optB88-vdW gives HfSe2 [Pa-3] a Hill shear modulus of 35.54 GPa, a modulus of elasticity (Hill average) of 94.12 GPa and a relative energy (octahedral 1T polymorph taken as zero) of 312.4 meV atom⁻¹.

PET-MAD-S 1.6 (machine-learned potential) predicts that RuRhAl2 [Fm-3m] has a Hill shear modulus of 109.9 GPa, a modulus of elasticity (Hill average) of 277.5 GPa, an elastic stiffness constant C11 of 327.3 GPa, an elastic stiffness constant C12 of 128.2 GPa, an elastic stiffness constant C44 of 117.4 GPa and a VRH Poisson's ratio of 0.262.

EAM (force field) gives bcc Ta (at p = 2 GPa) a Hill shear modulus of 68.33 GPa, a modulus of elasticity (Hill average) of 184.1 GPa, an elastic stiffness constant C11 of 266.1 GPa, an elastic stiffness constant C12 of 168.6 GPa, an elastic stiffness constant C44 of 85.68 GPa and a VRH Poisson's ratio of 0.347. When Ta (Im-3m) at ambient pressure is measured, the C44 is 82.5 GPa (single crystal, 293 K, adiabatic) and the Poisson's ratio is 0.34 (polycrystal, 295 K). When Ta (bcc, Im-3m) at ambient pressure is measured, the shear modulus is 68.7 GPa, the C11 is 266.32 GPa and the C12 is 157 GPa. When Ta (body-centered cubic, Im-3m) at ambient pressure is measured, the Young's modulus is 186 GPa (298 K).

SevenNet-l3i5 (machine-learned potential) predicts that V6FeAu [Pm-3] has a Hill shear modulus of 50.62 GPa, a modulus of elasticity (Hill average) of 138.6 GPa, an elastic stiffness constant C11 of 234.2 GPa, an elastic stiffness constant C12 of 146.4 GPa, an elastic stiffness constant C44 of 55.68 GPa and a VRH Poisson's ratio of 0.369.

BLYP gives CdS [P63mc] (using the CdSe cell parameters) a Hill shear modulus of 16.84 GPa, a modulus of elasticity (Hill average) of 40.75 GPa, an elastic stiffness constant C11 of 47.80 GPa, an elastic stiffness constant C12 of 13.35 GPa and an elastic stiffness constant C13 of 9.40 GPa. Experiment gives unstrained CdS (B4 (α-ZnS type), P63mc) a C12 of 52.08 GPa (300 K). Experiment gives unstrained CdS (P63mc) a Young's modulus of 45 GPa and a C13 of 51 GPa. Experiment gives unstrained CdS (hexagonal, P63mc) a shear modulus of 15 GPa (293 K, polycrystal average from single-crystal data) and a C11 of 84.31 GPa (single crystal, 298 K).

DFT (PBEsol) gives hexagonal WSi2 [P6222] a Hill shear modulus of 157.3 GPa, a modulus of elasticity (Hill average) of 386.0 GPa, an elastic stiffness constant C11 of 454.4 GPa, an elastic stiffness constant C12 of 87.04 GPa, an elastic stiffness constant C13 of 149.3 GPa and an elastic stiffness constant C33 of 440.1 GPa. Measurements on WSi2 (I4/mmm) find a shear modulus of 204 GPa. Measurements on WSi2 (tetragonal, I4/mmm) find a Young's modulus of 438 GPa.

MACE-MPA-0 (machine-learned potential) predicts that Ag2GeTe3 [Cc] has a Hill shear modulus of 9.33 GPa, a modulus of elasticity (Hill average) of 25.56 GPa, a VRH Poisson's ratio of 0.370, an aggregate compressional wave velocity V_P of 2.810 km/s, a S-wave velocity of the polycrystalline material of 1.275 km/s and a Debye temperature from elastic wave velocities of 134.3 K.

SevenNet-l3i5 (machine-learned potential) gives CoNiAu2Sn4 [C2/m] a Hill shear modulus of 24.32 GPa, a modulus of elasticity (Hill average) of 67.16 GPa, a VRH Poisson's ratio of 0.381, an aggregate compressional wave velocity V_P of 3.525 km/s, a S-wave velocity of the polycrystalline material of 1.547 km/s and a Debye temperature from elastic wave velocities of 191.1 K.

DFT (PBE) gives InGa3As4 [P-43m] (remark: doubtful) a Hill shear modulus of 24.86 GPa, a modulus of elasticity (Hill average) of 65.32 GPa, an elastic stiffness constant C11 of 84.52 GPa, an elastic stiffness constant C12 of 45.51 GPa, an elastic stiffness constant C44 of 29.23 GPa and a VRH Poisson's ratio of 0.314.

GFN1-xTB (tight binding) predicts that Ag has a Hill shear modulus of 21.69 GPa, a modulus of elasticity (Hill average) of 61.16 GPa, an elastic stiffness constant C11 of 131.3 GPa, an elastic stiffness constant C12 of 104.0 GPa and an elastic stiffness constant C44 of 29.62 GPa. As measured, it has a shear modulus of 27 GPa (approximate), a Young's modulus of 82.7 GPa (293 K, isotropic aggregate), a C11 of 122.2 GPa, a C12 of 94 GPa (fcc, single crystal, 300 K) and a C44 of 44.3 GPa (single crystal, 293 K, ultrasonic).

rigid-ion Morse (force field) predicts that geikielite (MgTiO3) [R-3] has a Hill shear modulus of 78.89 GPa, a modulus of elasticity (Hill average) of 204.1 GPa, an elastic stiffness constant C11 of 324.2 GPa, an elastic stiffness constant C12 of 127.8 GPa, an elastic stiffness constant C13 of 81.59 GPa and an elastic stiffness constant C33 of 267.6 GPa.

DFT (PBE) predicts that 4H-SiC [P63mc] (input structure in space group P63mc) has a Hill shear modulus of 185.3 GPa, a modulus of elasticity (Hill average) of 431.1 GPa and a relative energy vs. the Imm2 polymorph of -365.9 meV atom⁻¹. Experimentally, it has a Young's modulus of 480 GPa (4H, single crystal, 298 K, p-type layer, doubly-clamped beams, resonant beam frequency). Experimentally, SiC (phase not stated) has a shear modulus of 181 GPa (sublimed, 3.157 g/cm3).

PET-OMat-S (machine-learned potential) predicts that CaZrNi6B [P4mm] has a Hill shear modulus of 41.91 GPa, a modulus of elasticity (Hill average) of 114.8 GPa, an elastic stiffness constant C11 of 204.8 GPa, an elastic stiffness constant C12 of 98.17 GPa, an elastic stiffness constant C13 of 137.5 GPa and an elastic stiffness constant C33 of 170.0 GPa.

DFT-LDA gives Zn2AsBr [R3m] (remark: doubtful) a Hill shear modulus of 11.22 GPa, a modulus of elasticity (Hill average) of 30.88 GPa, an elastic stiffness constant C11 of 83.86 GPa, an elastic stiffness constant C12 of 66.38 GPa, an elastic stiffness constant C13 of 15.97 GPa and an elastic stiffness constant C33 of 49.17 GPa.

GFN1-xTB (tight binding) gives cubic InN a Hill shear modulus of 30.68 GPa, a modulus of elasticity (Hill average) of 81.32 GPa, an E − E_WZ of -9.45 meV atom⁻¹, a VRH Poisson's ratio of 0.325, an estimated Vickers hardness (empirical correlation) of 4.633 GPa and an aggregate compressional wave velocity V_P of 4.392 km/s. Experiment gives InN (P63mc) a nanoindentation hardness of 8.8 GPa (295 K, nanoindentation on the basal faces).

MACE-MPA-0 (machine-learned potential) gives Ge2N2O [Cmc21] a Hill shear modulus of 50.53 GPa and a modulus of elasticity (Hill average) of 125.6 GPa.